First-principles data

Formula & Symmetry & System & measured & Functional & Remark & Result \\
\hline
zinc-blende CdS & F-43m & at 6 GPa & CdS (hawleyite, F-43m) at ambient pressure: refractive index = 2.5 (at 589 nm); CdS (zincblende, F-43m) at ambient pressure: electronic permittivity = 5.27 & PBEsol & doubtful & mean electronic relative permittivity 6.320; long-wavelength refractive index (mean over directions) 2.514 \\
BaSrMgReO6 & F-43m & -0.75% uniaxial deformation along [001] & - & PBE & - & density 6.712 g/cm³; mean distance to the nearest neighbour 2.138 Å; shortest distance from Mg to its first shell of neighbours 2.072 Å; longest distance from Mg to its first shell of neighbours 2.101 Å; mean transverse strain 0.226 % \\
CoPd intermetallic & R-3m & - & Co0.5Pd0.5 (alloy, Fm-3m): ordered moment = 1.97 μB (for Co, magnetic diffuse neutron scattering) & PBE & - & density of states within about 0.2 eV of the Fermi level 1.176 states/eV per atom; mean Fermi velocity 3.349 10⁵ m/s; spin polarisation near the Fermi level -75.96 %; largest spin moment on one atom 1.934 μB \\
PbHgSTe & P4/mmm & - & - & PBEsol & without LO-TO splitting & highest zone-center phonon 121 cm⁻¹ \\
lithium zirconium tungsten oxide (Li2ZrWO6) & R3 & - & - & PBE & - & calculated smallest direct gap 3.267 eV \\
HfSi2Ge3 & I-4m2 & - & - & PBE & doubtful: it includes the strain energy of another functional's geometry & formation energy 0.3 eV per atom \\
aluminum zirconium carbide (Al4Zr2C5) & R-3m & (0001) plane strained biaxially by -0.75% & - & PBEsol & - & density of states within about 0.4 eV of the Fermi level 0.175 states/eV per atom; energy relative to the unstrained cell 2.017 meV/atom; mean in-plane stress, positive in tension -3.634 GPa \\
niobium rhodium germanide (NbRh6Ge6) & P6/mmm & - & - & MACE-MPA-0 (machine-learned potential) & - & formation energy -0.4 eV per atom \\
NbWS4 & P21/c & at 5 GPa & - & PBE & - & volume 17 Å³ per atom \\
ZrSi3O8 & P-4m2 & at 6 GPa & - & optB88-vdW & - & volume 19 Å³ per atom \\
CuAu-type InGaAs2 & - & +1.5% uniaxial deformation along [110] & - & AM05 & - & lowest optical phonon at the zone centre (negative if imaginary) 61.11 cm⁻¹ \\
barium zirconium titanium oxide (Ba3ZrTi2O9) & P4mm & pressurized to 10 GPa & - & vdW-DF2 & - & hole mass (harmonic mean over directions) 1.234 m_e \\
BN & - & 2D sheet, +0.75% equibiaxial in-plane strain & - & PBEsol & - & energy relative to the unstrained cell 3.242 meV/atom; mean in-plane stress, positive in tension 2.606 N/m \\
cesium chloride (CsCl) & Pm-3m & - & CsCl (Pm-3m): highest zone-centre phonon = 101 cm⁻¹ (film, far-infrared transmission) & AM05 & without LO-TO splitting & highest zone-center phonon 86 cm⁻¹ \\
SnGeSe2 & R-3m & - & - & PBE & - & volume 25 Å³ per atom \\
LaGa2 intermetallic & P6/mmm & - & - & PBEsol & - & lowest optical phonon at the zone centre (negative if imaginary) 61.56 cm⁻¹ \\